## At3 Tl2 [I41/amd]
hybrid DFT (HSE06) results
ΔEf: -0.79 eV per atom

## NaC [Immm]
hybrid DFT (HSE06) results
ΔEf: 0.19 eV per atom
experimental value: NaC (I41/acd): formation enthalpy 8.59 kJ/mol (at 298 K, from a table of selected values)

## RbBaAs [F-43m]
RPA@r2SCAN results
ΔEf: -0.86 eV per atom

## N4 Ta3 W1 [P-6m2]
hybrid DFT (HSE06) results
ΔEf: -0.98 eV per atom

## Ag3 Ge1 [Pm-3m]
DFT (r2SCAN) results
ΔEf: 0.15 eV per atom

## S1 Sn1 Te1 [P-6m2]
hybrid DFT (HSE06) results
remark: doubtful: it includes the strain energy of another functional's geometry
ΔEf: 0.14 eV per atom

## Be1 Bi2 Si1 [I-42d]
SCAN+rVV10 results
ΔEf: 0.33 eV per atom

## La1 N2 O1 Ta1 [Pmc21]
DFT-PBEsol results
ΔEf: -2.08 eV per atom

## Ga2 Mg1 Te4 [I-4]
WC results
ΔEf: -0.44 eV per atom

## Ag1 P1 Y1 [P-6m2]
DFT-PBEsol results
ΔEf: -0.82 eV per atom

## Cs2TeBr4I2 [I4/mmm]
DFT (r2SCAN) results
ΔEf: -1.28 eV per atom

## Y2InGe [Amm2]
mBEEF results
remark: doubtful: it includes the strain energy of another functional's geometry
ΔEf: -0.78 eV per atom